Calculated properties

compound  space group  case  measured  theory  remark  result
Bi₂I₃Cl₃  Fdd2  -  -  DFT-HSE06  -  theoretical least direct gap 3.54 eV
NaAlSiS₄  I4̄  -  -  DFT-HSE06  -  formation energy -1.09 eV/atom
FeCoPt₂  I4̄m2  -  -  r2SCAN+rVV10  -  formation energy -0.20 eV/atom
LiMnFeO₄  Pmn2₁  -  -  r2SCAN+U  -  formation energy -1.90 eV/atom
BaBeNH  Pmc2₁  -  -  DFT-PBE  -  theoretical band gap 0.00 eV
BiGaTeO₆  P3̄1c  -  BiGaTeO6 (P312): band gap 3.49 eV (298 K, UV-vis diffuse reflectance)  DFT-PBE  -  theoretical band gap 2.11 eV
LiBeN  P6₃mc  -  LiBeN (P21/c): volume 8.58 Å³/atom (diffraction)  r2SCAN+rVV10  -  volume 8.2 Å³/atom
Sm₃O₄Br  Cmcm  -  -  DFT-PBE  -  volume 19.1 Å³/atom
NaLi₂AlF₆  R3  -  -  DFT-HSE06  -  theoretical band gap 10.25 eV
NaMnSeS  Pmmn  -  -  DFT-r2SCAN  -  formation energy -1.08 eV/atom
Pb(BF₄)₂  P3̄m1  -  -  DFT-HSE06  -  theoretical band gap 7.54 eV
NaBa2BiH2  Pnma  -  -  DFT-r2SCAN  -  energy above competing phases 106 meV/atom
K₂Pt₃S₄  Fmmm  -  -  DFT-r2SCAN  -  net magnetic moment 0.00 μB/atom
BaBe3O4  P-62c  -  -  DFT-r2SCAN  -  net magnetic moment 0.00 μB/atom
B4C3  P63/m  -  -  DFT-r2SCAN  -  net magnetic moment 0.00 μB/atom
NiMn₂S₃  P6₃22  -  -  r2SCAN+rVV10  -  theoretical band gap 0.15 eV
LuZrNS2  P21/c  compare: mixture  -  DFT-PBE  -  volume in PBE 18.01 Å³ per atom; formation energy in PBE -1.783 eV per atom
BeAsN  Pnma  -  -  the learned potential PET-MAD, at its own relaxed structure and not DFT's  -  volume in a learned potential, at its own relaxed structure 11.94 Å³ per atom; formation energy in a learned potential, at its own relaxed structures -0.418 eV per atom; energy above rivals in a learned potential, at its own relaxed structures 260 meV per atom
MnFeGe₄  Cm  -  -  DFT-r2SCAN  -  net magnetic moment 0.00 μB/atom
TmOBr  P4/mmm  -  -  DFT-r2SCAN  -  volume 22.1 Å³/atom
Li₃Eu₃SbAs₂  P6̄2m  -  -  DFT-PBE  -  formation energy -1.03 eV/atom
LiAu2RhO4  P2/m  -  -  DFT-r2SCAN  the magnetic order is undecided  largest atomic moment 0.49 μB; size of the spin polarisation at Fermi level 1 %
Co2FeSb3O12  I41md  -  -  r2SCAN+U  -  net magnetic moment 0.00 μB/atom
RbLiO  Pnma  -  -  DFT-HSE06  -  theoretical band gap 3.96 eV